Simulation summary

Q: What does HSE06+D3 give for a sheet of Sn3S4Se2 (space group R3) (2 layers)?
A: The computed band gap is 1.91 eV.

Q: What does DFT-HSE06 give for the (110) In2GaAs3 surface (space group C222_1) (d_slab = 17.0 Å)?
A: The computed band gap is 1.32 eV.

Q: What does DFT-PBEsol give for BaMgY2O5 (space group Immm) (remark: doubtful)?
A: The hole mass (harmonic mean over directions) is 1.391 m_e.

Task: estimate the DFT-PBEsol result for the (110) surface of Nb5In (space group P4/mmm) (4.8 Å film).
Answer: surface energy 2.04 J/m²

Q: What does r²SCAN+rVV10 give for the (110) Ga-III surface (space group I4/mmm) (d_slab = 6.0 Å) (remark: doubtful)?
A: The work function is 4.68 eV.
In the lab, Ga (Cmce) shows a work function of 4.2 eV.

Task: estimate the DFT-r2SCAN result for the (11-20) surface of Mg2Pb2SnS5 (space group R3m) (7.9 Å film) (remark: doubtful: the cells may differ in a second way, such as a distortion that only some of them made, so their differences needn't come from the stated change).
Answer: ionization potential 5.10 eV

Task: estimate the DFT-PBEsol result for a germanium-on-nitrogen substitution in rocksaline MgMoN2 (substitution level 1/16).
Answer: computed gap between filled and empty levels 0.000 eV

Q: What does DFT-PBEsol give for a neutral Sr interstitial in SrCaTi2N4 (space group P4mm) (32-atom cell) (remark: doubtful)?
A: The largest spin moment on one atom is 0.029 μB.

Task: estimate the mBEEF result for the (111) CrIr3 surface (space group Pm-3m) (d_slab = 4.4 Å).
Answer: density of states within about 0.2 eV of the Fermi level 1.141 states/eV per atom and largest spin moment on one atom 2.706 μB

Q: What does DFT (LDA) give for a neutral C vacancy (next to 4 Si) in MoSi2C3 (space group P63mc) (48-atom cell)?
A: The density of states within about 0.4 eV of the Fermi level is 0.340 states/eV per atom.

Task: estimate the PET-OMat-S (machine-learned potential) result for a cobalt-on-ruthenium substitution (14-fold site) in Ru6GeSi5 (space group Pmmm) (substitution level 1/12).
Answer: substitution energy 0.78 eV

Q: What does DFT-HSE06 give for a neutral vacancy on the niobium sublattice (site 5 of 5) in HfNb11 (space group C2/m) (36-site supercell)?
A: The density of states within about 0.4 eV of the Fermi level is 1.129 states/eV per atom.

Q: What does DFT-HSE06 give for the (10-10) SrAu4CuGa2 surface (space group R-3m) (d_slab = 6.3 Å)?
A: The density of states within about 0.2 eV of the Fermi level is 0.325 states/eV per atom.

Task: estimate the DFT-PBEsol result for a nickel-on-molybdenum substitution in Mo2GaC MAX phase (substitution level 1/16).
Answer: density of states within about 0.4 eV of the Fermi level 0.542 states/eV per atom

Q: What does DFT (LDA) give for BiSb3As4Se4 (space group Cm) (remark: doubtful: it includes the strain energy of another functional's geometry)?
A: The energy of mixing from BiAsSe and SbAsSe in the C2/m structure is 2.301 meV/atom.

Task: estimate the DFT-HSE06 result for a neutral cadmium self-interstitial in Pb5CdS3Se3 (space group Pmm2) (24-site supercell).
Answer: computed gap between filled and empty levels 0.120 eV